DFT results

Q: What does PBEsol give for NbCu2 (space group I4/mmm, tetragonal)?
A: The c13 is 149.8 GPa, the c33 is 218.9 GPa, the c44 is 111.9 GPa, the isotropically averaged Drude plasma energy is 7.274 eV, the basal-plane Drude plasma energy ħω_p is 7.785 eV and the Drude ħω_p (c-axis component) is 6.128 eV.

Q: What does HSE06+D3 give for Zn2Al2Se5 (space group P-3m1, trigonal)?
A: The computed direct band gap is 1.490 eV.

Q: What does HSE06 give for MgCN2 (space group C2/m, monoclinic)?
A: The computed bandgap energy is 5.0 eV.

Q: What does GFN1-xTB (tight binding) give for InGaN2 (space group R-3m, rhombohedral)?
A: The V/N is 13 Å3/atom.

Q: What does HISS give for TaNi (space group P4/nmm) (+1.5% biaxial strain in the (001) plane)?
A: The lowest zone-center optical phonon frequency (negative if imaginary) is 148.4 cm-1.

Q: What does PBEsol give for TiFeIrGa (space group F-43m, cubic)?
A: The average DOS within approximately ±0.4 eV of the Fermi level is 0.353 states/eV per atom.

Task: estimate the PBEsol result for WPt2Ni2 (space group C2/m, monoclinic).
Answer: average DOS within approximately ±0.2 eV of the Fermi level 0.775 states/eV per atom, Hill shear modulus 114.1 GPa, modulus of elasticity (Hill average) 302.2 GPa, ν (Hill average) 0.324, polycrystalline longitudinal elastic wave velocity vl 5.024 km s⁻¹ and vt (polycrystal) 2.565 km s⁻¹

Q: What does PBEsol give for Al3Rh3Ni2PdZn3 (space group Imm2, orthorhombic)?
A: The mean separation ⟨d⟩ between nickel and its 8 closest neighbors is 2.530 Å.

Q: What does r2SCAN give for MgZnO2 (space group P63mc) (at 3 GPa)?
A: The volumetric change is -2.009 %.

Q: What does MS1 give for TiW2 (space group P-3m1, trigonal)?
A: The V/N is 16 Å3/atom.

Q: What does r2SCAN give for B2 FeSi (pressure: 3 GPa) (remark: without LO-TO splitting)?
A: The highest optical phonon frequency at Γ is 350 cm-1.
In experiments on FeSi (cubic B20, P213) at ambient pressure, the highest zone-centre phonon is 436 cm⁻¹ (Raman scattering).

Task: estimate the r2SCAN result for BaLaZn2Si2 (space group C2/m, monoclinic).
Answer: unit-cell edge length a 7.393 Å, cell length b 4.274 Å, cell length c 9.347 Å, mass density 5.208 g/cm³, ⟨dNN⟩ 2.775 Å and mean separation ⟨d⟩ between barium and its 12 closest neighbors 3.549 Å

Q: What does SevenNet-0 (machine-learned potential) give for CsOsF6 (space group R-3, rhombohedral)?
A: The lowest zone-center optical phonon frequency (negative if imaginary) is 52.59 cm-1.

Q: What does PET-OMAD-S (machine-learned potential) give for AuZn (space group I41/amd, tetragonal)?
A: The V/N is 15 Å3/atom.
In the lab, AuZn (Pm-3m) shows a volume of 16.23 Å³/atom (diffraction).

Q: What does r2SCAN-L give for AuIn2 (space group Fm-3m)?
A: The average DOS within approximately ±0.2 eV of the Fermi level is 0.354 states/eV per atom and the mean Fermi speed is 11.60 10⁵ m/s.

Task: estimate the HSE06 result for NaAgAl2S4 (space group I-4, tetragonal) (+2% (001) biaxial strain).
Answer: unit-cell edge length a 6.070 Å, cell length c 9.655 Å, mass density 2.923 g/cm³, ⟨dNN⟩ 2.367 Å, minimum first-shell coordination distance d_min of Na 2.736 Å and longest Na bond length in the first coordination shell 2.736 Å